SnGeSi₂O₈ in P1
functional: PBEsol
volume: 16.3 Å³ per atom

AgNbO₃ in P4/mbm
functional: PBEsol
volume: 11.9 Å³ per atom
experiment: AgNbO3 (Pbcm): volume 12.15 Å³/atom (292 K, diffraction)

1T-CrTe₂
functional: r²SCAN+rVV10
volume: 26.0 Å³ per atom

CuAl2-type CrSb₂
functional: MACE-MPA-0 (machine-learned potential)
volume: 21.0 Å³ per atom
experiment: CrSb2 (Pnnm): volume 22.59 Å³/atom (diffraction)

MgSn5O6 in Pmm2
functional: PBE+D3(BJ)
volume: 17.4 Å³ per atom

LiCuAl₁₀O₁₆ in P2/m
functional: MACE-MPA-0 (machine-learned potential)
volume: 9.3 Å³ per atom

Al₁₀InGaN₁₂ in C2/m
functional: SevenNet-l3i5 (machine-learned potential)
volume: 8.9 Å³ per atom

HfTe₅ in Cmcm
functional: PBE+D3(BJ)
volume: 31.7 Å³ per atom
experiment: volume 32.95 Å³/atom (diffraction)

MoNbAs₂ in P-3m1
functional: PBE
volume: 17.0 Å³ per atom

MgCdAl₄O₈ in F-43m
functional: PBEsol
volume: 10.1 Å³ per atom

Cd₁₀SeSTe₈ in Pm
functional: Stillinger-Weber (force field)
volume: 32.3 Å³ per atom

BiSb in R3m
functional: PET-MAD-S 1.6 (machine-learned potential)
volume: 34.4 Å³ per atom

SrSnP in P4/nmm
functional: PBEsol
volume: 27.6 Å³ per atom

ZnSiBi₂ in I-42d
functional: PBEsol
volume: 30.1 Å³ per atom

Sn₃Ge₅ in P-43m
functional: r²SCAN+rVV10
volume: 27.0 Å³ per atom

Mo₂S₃Te in Cm
functional: r²SCAN+D3(BJ)
volume: 19.8 Å³ per atom